Formula, Symmetry, Case, Theory, Remark, Highest zone-center phonon [cm-1], observed
InPb, P4/mmm, -, HISS, without LO-TO splitting, 94, -
AlInSi₂S₆, Cm, -, r2SCAN+D3(BJ), without LO-TO splitting, 587, -
HfV₂C₃, P3̄m1, -, PBEsol, without LO-TO splitting, 679, -
Pb₄MgS₃Se₂, I4mm, -, PBEsol, without LO-TO splitting, 266, -
Fe₄AsP, Imma, -, PBEsol, not the ground state; doubtful: it relaxed to a cell whose proportions differ from the given one's by over 8%; without LO-TO splitting, 444, -
Sr2Si3Al5, P-4m2, -, PET-MAD-S 1.6 (machine-learned potential), without LO-TO splitting, 364, -
AgC2N3, Pnma, +2% biaxial strain in the (001) plane, r²SCAN, without LO-TO splitting, 2351, -
Ta₂RhAl₃, P6₃/mmc, -, SevenNet-l3i5 (machine-learned potential), without LO-TO splitting, 576, -
LaYMn₂Co₂P₄, C222, -, MACE-MPA-0 (machine-learned potential), without LO-TO splitting, 335, -
ZnInF₆, R3̄, under +1.8% shear between [0001] and [11̄00], HSE06, without LO-TO splitting, 563, -
LaHg₃Al, I4mm, lattice fixed to that of LaZn₃Al, HSE06, without LO-TO splitting, 410, -
W5NbRh2, P-4m2, -, PET-OMAD-S (machine-learned potential), without LO-TO splitting, 288, -
LaCuAl₂Ga, I4mm, -, PBEsol, without LO-TO splitting, 300, -
OsPt₂, P3̄m1, -, BEEF-vdW, without LO-TO splitting, 164, -
In₂S₃, Imm2, "uniaxially strained by +2% along [100], zero transverse strain", PBEsol, without LO-TO splitting, 347, "unstrained In2S3 (tetragonal defect spinel, I41/amd): highest zone-centre phonon = 367 cm⁻¹ (Raman scattering)"
Ge₂C₃, R3m, -, PBEsol, without LO-TO splitting, 988, -
CoAu₂In₂, P3m1, -, HSE06, doubtful; without LO-TO splitting, 185, -
Hf₂GeS₄Se₂, Cm, "uniaxially strained by -1.5% along [010], zero transverse strain", HSE06+D3(BJ), without LO-TO splitting, 373, -
Mn4Al3GaGe4, I4mm, -, r²SCAN, without LO-TO splitting, 350, -
Sc₂SbS, R3̄m, -, HSE06, without LO-TO splitting, 295, -
Zn2Al2Se3Te2, P-3m1, -, rVV10, without LO-TO splitting, 430, -
Zn₅S₂Se₂Te, R3m, "under biaxial strain of +3% in the (101̄0) plane, other dimensions fixed", PBEsol, without LO-TO splitting, 301, -
NiP₂O₆, C2/m, -, PBEsol, without LO-TO splitting, 1213, -
HfGeSi2O8, Immm, -, PET-OMAD-S (machine-learned potential), without LO-TO splitting, 907, -